1. PtNiCuAl3 (R3m), Ge substituting for Ni, 1 in 4: DFT (r2SCAN) DOS within ~0.4 eV of EF 0.414 states/eV per atom
2. rhodium telluride RhTe (P6_3/mmc, No. 194), neutral nitrogen interstitial (N_i), 32-site supercell: DFT-PBEsol largest displacement magnitude among host-lattice atoms 0.518 Å
3. lanthanum yttrium oxide LaYO3 (P3m1, No. 156), (11-20)-oriented surface, 7.6 Å slab: DFT-PBEsol IP 4.23 eV
4. W-Al compound WAl5 (P6_322, No. 182), cadmium atom occupying an aluminum lattice site (Cd_Al) (site 2 of 3), 1 of 30 replaced: DFT-PBE cell length a 4.936 Å, c 8.898 Å, mean distance between the dopant and its 12 nearest neighbours 2.842 Å, relative change in volume per atom 1.167 %
5. InTe (I4/mcm), Ga substituting for In (10-fold site), 1 in 16: DFT-PBEsol cell length a 8.278 Å, c 7.070 Å, mean distance between the dopant and its 10 nearest neighbours 3.467 Å, relative change in volume per atom -0.824 %
6. tin phosphide SnP (P-3m1, No. 164), (11-20)-oriented surface, 8.3 Å slab: DFT-PBE EA 4.53 eV
7. C11b Hf2Cu: PET-OMat-S (machine-learned potential) average volume per atom 18.7 Å³ per atom [experiment: volume 18.64 Å³/atom (diffraction)]
8. lutetium tantalum oxide LuTaO4 (Cmmm, No. 65): DFT-PBEsol average volume per atom 12.8 Å³ per atom [experiment: LuTaO4 (P2/c): volume 11.92 Å³/atom (diffraction)]
9. tantalum niobium carbide TaNbC (P3m1, No. 156), (11-20)-oriented surface, 7.8 Å slab: DFT (LDA) (remark: doubtful: it includes the strain energy of another functional's geometry) surface energy 3.80 J/m^2
10. ordered Ta0.5Nb0.5C (Pmm2, No. 25), neutral niobium-on-tantalum antisite (Nb_Ta), 32-site supercell: DFT-PBEsol DOS within ~0.4 eV of EF 0.739 states/eV per atom
11. TaGeSi (P3_212, No. 153), (0001)-oriented surface, 8.9 Å slab: PET-MAD-S 1.6 (machine-learned potential) surface energy 1.98 J/m^2
12. trigonal FeGa2S4: LDA (VWN) DOS within ~0.2 eV of EF 0.659 states/eV per atom, spin polarisation near the Fermi level -43.88 %, maximum local spin moment 3.184 Bohr magnetons